Rh2Ni (space group #164); DFT-PBEsol; unit-cell parameter a: 2.636 angstrom; length of lattice vector c: 12.60 angstrom; mass per unit volume: 11.59 g/cc; mean nearest-neighbour (NN) spacing: 2.545 angstrom; minimum nearest-neighbour distance: 2.441 angstrom
C49 hafnium disilicide, silicon-site gallium (next to 6 Hf and 2 Si), 12.5% Ga-doped; DFT (r2SCAN); unit-cell parameter a: 3.680 angstrom; cell length b: 14.53 angstrom; length of lattice vector c: 3.671 angstrom; average of the 8 shortest interatomic distances from the doping site: 2.708 angstrom; per-atom volume change ΔV/V_0: 1.053 %
CaNi4Si6 (space group #121), silicon-site zinc (8-fold site), substituted fraction x = 1/18; DFT (r2SCAN); unit-cell parameter a: 6.084 angstrom; length of lattice vector c: 8.365 angstrom; average of the 8 shortest interatomic distances from the doping site: 2.582 angstrom; per-atom volume change ΔV/V_0: 0.327 %
TiV2MoN4 (space group #156), molybdenum-site tungsten, substituted fraction x = 1/4; DFT (r2SCAN); unit-cell parameter a: 2.809 angstrom; length of lattice vector c: 10.79 angstrom; average of the 6 shortest interatomic distances from the doping site: 2.123 angstrom; per-atom volume change ΔV/V_0: 0.131 %
CdIn2S2Se2 (space group C2), Te substituting for S, 1 in 10; DFT (r2SCAN); unit-cell parameter a: 8.248 angstrom; cell length b: 11.47 angstrom; length of lattice vector c: 5.848 angstrom; average of the 3 shortest interatomic distances from the doping site: 2.788 angstrom; per-atom volume change ΔV/V_0: 1.788 %
V3Mo5N8 (space group #187), vanadium-site titanium (site 1 of 2), 16.7% Ti-doped; DFT (r2SCAN); unit-cell parameter a: 2.828 angstrom; length of lattice vector c: 22.10 angstrom; average of the 6 shortest interatomic distances from the doping site: 2.137 angstrom; per-atom volume change ΔV/V_0: 0.948 %
SrMg5Zn2 (space group Immm), Ag substituting for Mg (10-fold site), 1 in 15; DFT (r2SCAN); unit-cell parameter a: 4.258 angstrom; cell length b: 8.247 angstrom; length of lattice vector c: 10.64 angstrom; average of the 10 shortest interatomic distances from the doping site: 2.982 angstrom; per-atom volume change ΔV/V_0: -1.767 %
Ru2GeSi (space group Fm-3m); DFT (r2SCAN); unit-cell parameter a: 5.925 angstrom
InBiS, Se substituting for S in a sheet, 1 in 12; DFT (r2SCAN); unit-cell parameter a: 4.086 angstrom; cell length b: 7.971 angstrom; geometric thickness (center to center of the outermost atoms): 3.323 angstrom; average of the 3 shortest interatomic distances from the doping site: 2.689 angstrom; relative change in area per atom: 0.275 %
AlB3N4 (space group #215), boron-site silicon, substituted fraction x = 1/12; DFT (r2SCAN); unit-cell parameter a: 3.861 angstrom; average of the 4 shortest interatomic distances from the doping site: 1.749 angstrom; per-atom volume change ΔV/V_0: 2.972 %
FeCo20Pd9 (space group #157); DFT (r2SCAN); unit-cell parameter a: 4.516 angstrom; length of lattice vector c: 20.76 angstrom
In2GaAs2Sb (space group #25); DFT (r2SCAN); unit-cell parameter a: 4.310 angstrom; cell length b: 4.325 angstrom; length of lattice vector c: 18.42 angstrom
Pb5SnS5Te (space group #156), tin-site silver, substituted fraction x = 1/4; r2SCAN+rVV10; unit-cell parameter a: 4.120 angstrom; length of lattice vector c: 22.43 angstrom; average of the 6 shortest interatomic distances from the doping site: 2.974 angstrom; per-atom volume change ΔV/V_0: -2.425 %
GaAlO3 (space group #8), oxygen-site chlorine (site 1 of 9), substituted fraction x = 1/27; DFT (r2SCAN); unit-cell parameter a: 16.33 angstrom; cell length b: 3.142 angstrom; length of lattice vector c: 6.112 angstrom; average of the 3 shortest interatomic distances from the doping site: 2.157 angstrom; per-atom volume change ΔV/V_0: 4.324 %
orthorhombic SiAs2 (space group Pbam); HSE06+D3; unit-cell parameter a: 10.30 angstrom; cell length b: 15.13 angstrom; length of lattice vector c: 3.633 angstrom; mass per unit volume: 4.175 g/cc; mean nearest-neighbour (NN) spacing: 2.374 angstrom; average interlayer distance d: 7.564 angstrom; vs measured: a = 10.37, b = 14.53, c = 3.64 Å (on the paper's own axes), density 4.3 g/cm³
YFBr2, sheet; hybrid DFT (HSE06); unit-cell parameter a: 4.123 angstrom; cell length b: 4.320 angstrom; geometric thickness (center to center of the outermost atoms): 3.833 angstrom
Sr2LaRh4Sb3 (space group #21), rhodium-site nickel (site 1 of 3), substituted fraction x = 1/12; DFT-PBEsol; unit-cell parameter a: 6.456 angstrom; cell length b: 6.446 angstrom; length of lattice vector c: 10.86 angstrom; average of the 4 shortest interatomic distances from the doping site: 2.547 angstrom; per-atom volume change ΔV/V_0: -0.267 %
SbSe2, sheet; DFT-PBEsol; unit-cell parameter a: 4.041 angstrom; cell length b: 15.31 angstrom; geometric thickness (center to center of the outermost atoms): 3.172 angstrom
Po3Bi2 (space group R-3m); r2SCAN+D3(BJ); unit-cell parameter a: 4.500 angstrom; length of lattice vector c: 31.40 angstrom; mass per unit volume: 9.452 g/cc; mean nearest-neighbour (NN) spacing: 3.187 angstrom; average interlayer distance d: 10.47 angstrom
Zn11CdS2Se10 (space group #146), two widely spaced dopants; hybrid DFT (HSE06); unit-cell parameter a: 13.93 angstrom; length of lattice vector c: 19.77 angstrom; minimum Cd–Cd separation: 6.475 angstrom
CaMg5Cu2 (space group #71); DFT (r2SCAN); unit-cell parameter a: 4.103 angstrom; cell length b: 8.200 angstrom; length of lattice vector c: 10.23 angstrom; mass per unit volume: 2.784 g/cc; mean nearest-neighbour (NN) spacing: 2.741 angstrom; minimum nearest-neighbour distance: 2.657 angstrom
Ti3CoAl8 (space group #10); DFT (r2SCAN); unit-cell parameter a: 5.540 angstrom; cell length b: 3.904 angstrom; length of lattice vector c: 8.654 angstrom
Ti2WAl (space group #123), aluminum-site gallium, substituted fraction x = 1/8; DFT (r2SCAN); unit-cell parameter a: 3.249 angstrom; length of lattice vector c: 6.087 angstrom; average of the 14 shortest interatomic distances from the doping site: 2.964 angstrom; per-atom volume change ΔV/V_0: -0.239 %
SnAl2O4 (space group #40); hybrid DFT (HSE06); unit-cell parameter a: 8.329 angstrom; cell length b: 9.422 angstrom; length of lattice vector c: 5.048 angstrom